Ti2NbCN2 (space group I4mm) was studied in r2SCAN meta-GGA, where its product of resistivity and electron mean free path along the c direction equals 21.29 10⁻¹⁶ Ω m².
zinc-blende beryllium selenide (space group F-43m) (-1.5% biaxial strain in the (001) plane) was studied in GW (G0W0 from PBE), where its calculated band-gap energy equals 3.6 eV. Experiment gives unstrained BeSe (F-43m) a band gap of 4.0 eV.
Within HSE06 hybrid DFT, Al2AsSb (space group P-4m2) (+2.4% uniaxial strain along [001]) is found to have a calculated direct gap Eg,dir of 1.406 eV.
Within PBE+SOC, HfRh3 (space group Pm-3m) (-3.6% biaxial strain in the (001) plane, other dimensions held) is found to have a mean density of states in a window of roughly ±0.2 eV centred on EF of 0.781 states/eV per atom and a ⟨vF⟩ of 4.732 10⁵ m/s.
Within PET-MAD-S 1.6 (machine-learned potential), zinc-blende boron phosphide (-1.5% uniaxial strain along [110], other dimensions held) is found to have a strain energy Es of 3.236 meV atom⁻¹ and a longitudinal stress in uniaxial tension (+) or compression (−) of -6.084 GPa.
Within MS2, half-Heusler LiMgAs (at 20 GPa) is found to have an electron effective mass m* of 0.28 mₑ.
Within SCAN, calcium acetylide (space group I4/mmm) (at 10 GPa) is found to have an electron effective mass m* of 0.40 mₑ.
tetragonal CsO2 (space group I4/mmm) was studied in r2SCAN meta-GGA, where its cell parameter a equals 4.369 angstrom, its c lattice constant equals 7.241 angstrom, its density ρ equals 3.962 g/cm^3, its ⟨dNN⟩ equals 1.871 angstrom, its shortest O–neighbor distance in the first coordination shell equals 1.328 angstrom and its maximum first-shell bond length around oxygen equals 1.328 angstrom. Experiment gives CsO2 (I4/mmm) a = 4.469, c = 7.324 Å (295 K, synchrotron X-ray powder diffraction) and a density of 3.77 g/cm³ (292 K, pycnometry in toluene).
ε-Ti2N (space group P42/mnm) (+2.4% uniaxial strain along [110]) was studied in CHGNet 0.3.0 (machine-learned potential), where its cell volume per atom equals 12 Å³ per atom. Measurements on unstrained Ti2N (P42/mnm) find a volume of 12.37 Å³/atom (diffraction).
BN (space group P-6m2) (-3% biaxial strain in the (0001) plane) was studied in rev-vdW-DF2 (remark: doubtful), where its hole effective mass mh* harmonically averaged over directions equals 0.874 mₑ.
Within GGA-PBEsol, rock-salt ScS (space group Fm-3m) is found to have a mean density of states in a window of roughly ±0.2 eV centred on EF of 0.504 states/eV per atom, a ⟨vF⟩ of 7.556 10⁵ m/s, a directionally averaged bare plasma frequency of 6.802 eV and a ρ × λ (directional average) of 8.462 10⁻¹⁶ Ω m².
fcc metallic lithium was studied in GGA-PBEsol, where its cell parameter a equals 4.309 angstrom, its density ρ equals 0.576 g/cm^3, its ⟨dNN⟩ equals 3.047 angstrom and its average distance between Li and its 12 nearest neighbours equals 3.047 angstrom. Experimentally, it has a = 4.388 Å (γ, cF4, cold worked below 72 K) and a density of 0.5445 g/cm³ (ccp, 78 K).
Within r2SCAN meta-GGA, intermetallic AgNiAl3 (space group P3m1) is found to have a calculated band-gap energy of 0.0 eV.
Within r2SCAN+D3(BJ)-ATM, the vanadium niobium nitride V3NbN4 (space group P4/mmm) is found to have a cell volume per atom of 9 Å³ per atom.
the yttrium scandium gallium nitride YSc2GaN4 (space group Cmmm) (on the lattice of YSc2InN4) was studied in r2SCAN meta-GGA, where its ⟨dNN⟩ equals 2.296 angstrom and its average nearest-neighbor distance at the 6-coordinate Ga site equals 2.271 angstrom.
B1 magnesium sulphide (+4.5% shear strain between [110] and [001]) was studied in MACE-MPA-0 (machine-learned potential), where its strain energy Es equals 6.109 meV atom⁻¹ and its tangential stress equals 2.461 GPa.